Calculated properties

formula	symmetry	system	theory	remark	result	lab value
cyclooctasulfur oxide (S8O)	Cm	-	r2SCAN+D4	-	volume 26.1 Å³ per atom	S8O (Pca21): volume 23.66 Å³/atom (diffraction)
YBiCl6	P-6	-	DFT-r2SCAN	-	E_form -1.86 eV/atom	-
SiHS	I41	-	DFT-HSE06	-	calculated energy band gap 4.11 eV	-
LiMg2MnO4	Imma	-	r2SCAN+U	-	volume 9.0 Å³ per atom	-
NaScI4	Cmcm	-	r2SCAN+rVV10	-	calculated energy band gap 3.10 eV	-
SiBr2	P-1	-	r2SCAN+D4	-	crystallographic density Dx 3.21 g cm⁻³; E_hull (compound itself excluded from the hull) 84 meV atom⁻¹	-
Zr2(CN2)N2	P-3m1	-	r2SCAN+rVV10	-	volume 12.5 Å³ per atom	-
NaAcHg2	Fm-3m	NSP calculation	DFT-r2SCAN	-	volume 28.8 Å³ per atom	-
half-Heusler LiMgP	-	-	DFT-r2SCAN	-	E_form -0.91 eV/atom	-
Cd(OH)Cl	P63mc	-	r2SCAN+D4	-	total magnetic moment per atom 0.00 μB per atom	-
RbAgCdSe2	I-4m2	-	r2SCAN+rVV10	-	crystallographic density Dx 5.75 g cm⁻³; E_hull (compound itself excluded from the hull) 1 meV atom⁻¹; cohesive energy 2.96 eV/atom	-
YbPdAs	P63/mmc	-	DFT-PBE	-	maximum local moment m_max 0.21 Bohr magnetons; μ_0M_s 0.05 T; magnitude of the spin polarization at the Fermi level 52 %; ferromagnetic stabilization energy relative to the lowest competing magnetic order 3 meV per magnetic atom	-
Cs3SnTe	P63/mmc	-	DFT-PBE	-	E_form -0.30 eV/atom	-
Cs2Zn3N2S	Cc	-	DFT-r2SCAN	-	E_form -0.43 eV/atom	-
CaCl2O8	P-1	-	a learned potential, which relaxed it where DFT didn't	-	MLIP-optimized volume 14.29 Å³ per atom; ΔEf (MLIP-only relaxation) -0.695 eV/atom; E_hull (ML potential only, no DFT relaxation) 104 meV atom⁻¹	-
SmScSb	I4/mmm	-	DFT-PBE	4f moments left out	maximum local moment m_max 0.35 Bohr magnetons; μ_0M_s 0.00 T; magnitude of the spin polarization at the Fermi level 0.0 %; ferromagnetic stabilization energy relative to the lowest competing magnetic order 0.0 meV per magnetic atom	-